DFT results

Cd6S2Se3Te (space group P3m1) by DFT-PBEsol → formation energy -0.53 eV atom⁻¹
Si5C4Ge (space group R3m) by revTPSS (remark: doubtful: it includes the strain energy of another functional's geometry) → formation energy -0.11 eV atom⁻¹
HfTiZr2S8 (space group C2/m) by DFT-PBE → formation energy -1.47 eV atom⁻¹
TaZrSi2 (space group Pmmn) by DFT-PBE → formation energy -0.40 eV atom⁻¹
SiC (space group R3m) by AM05 → formation energy 0.41 eV atom⁻¹; vs observed: SiC (phase not stated): formation enthalpy -65.3 kJ/mol (298 K)
Al5C3N (space group P63mc) by PBEsol+D3(BJ) (remark: doubtful: it includes the strain energy of another functional's geometry) → formation energy -0.37 eV atom⁻¹
Sr2ZrTiO6 (space group P4/mmm) by DFT-PBEsol → formation energy -3.30 eV atom⁻¹
TaFePb4O8 (space group Cmmm) by DFT (r2SCAN) (remark: doubtful: it includes the strain energy of another functional's geometry) → formation energy -1.78 eV atom⁻¹
SbSc3O6 (space group R3) by DFT-PBEsol → formation energy -2.99 eV atom⁻¹
TaCrTe4 (space group P2/m), FM state by r²SCAN+rVV10 (remark: doubtful: it includes the strain energy of another functional's geometry) → formation energy -0.37 eV atom⁻¹
Hf2CN (space group P4/mmm) by r²SCAN+SOC (remark: doubtful: it includes the strain energy of another functional's geometry) → formation energy -1.58 eV atom⁻¹
Ni4InGe (space group P-6m2) by PET-OMat-S (machine-learned potential) → formation energy -0.11 eV atom⁻¹
VHf7 (space group P-6m2) by BLYP (remark: doubtful: it includes the strain energy of another functional's geometry) → formation energy 0.13 eV atom⁻¹
TaPdGe (space group P-62m) by PET-OMAD-S (machine-learned potential) → formation energy -0.43 eV atom⁻¹
ZrHfCaSrO6 (space group F-43m) by MS2 (remark: doubtful: it includes the strain energy of another functional's geometry) → formation energy -3.30 eV atom⁻¹
Al2CuIr (space group P3m1) by SevenNet-0 (machine-learned potential) → formation energy -0.20 eV atom⁻¹
TiZrGe2 (space group Pmma) by DFT-PBEsol → formation energy -0.60 eV atom⁻¹
PbGeSi2O8 (space group C2) by PW91 (remark: doubtful: it includes the strain energy of another functional's geometry) → formation energy -1.89 eV atom⁻¹
Pb2F3Cl (space group R3m) by SevenNet-0 (machine-learned potential) → formation energy -2.07 eV atom⁻¹
ilmenite-type MgSnO3 (space group R-3) by DFT (LDA) (remark: doubtful: it includes the strain energy of another functional's geometry) → formation energy -2.27 eV atom⁻¹
TiCo (space group P-6m2) by PET-OMat-S (machine-learned potential) → formation energy -0.05 eV atom⁻¹; vs observed: TiCo (Pm-3m): formation enthalpy -82.6 kJ/mol (298 K, direct synthesis calorimetry)
NbSi3CGe3 (space group R3m) by DFT (r2SCAN) → formation energy 0.33 eV atom⁻¹
NiSiC (space group F-43m) by DFT-PBEsol → formation energy 0.81 eV atom⁻¹
ThSn (space group Pm-3m) by DFT-PBEsol → formation energy -0.46 eV atom⁻¹
BiSnSbS4 (space group R3m) by rev-vdW-DF2 → formation energy -0.22 eV atom⁻¹
SnMn2CaO6 (space group Amm2) by PBE+U → formation energy -2.10 eV atom⁻¹
MnAl2B6 (space group R-3m) by MACE-MPA-0 (machine-learned potential) → formation energy -0.11 eV atom⁻¹
Sn3N4 (space group I-43d) by revPBE+D3(BJ) → formation energy 0.16 eV atom⁻¹
AlY3O6 (space group R-3) by MACE-MPA-0 (machine-learned potential) → formation energy -3.41 eV atom⁻¹
InSc5N6 (space group C2/m) by DFT-PBEsol → formation energy -1.71 eV atom⁻¹
SnCr2In6O8 (space group Immm) by PBE+U → formation energy -1.44 eV atom⁻¹
Hf3ZrO8 (space group Pmmm) by DFT (LDA) (remark: doubtful: it includes the strain energy of another functional's geometry) → formation energy -3.81 eV atom⁻¹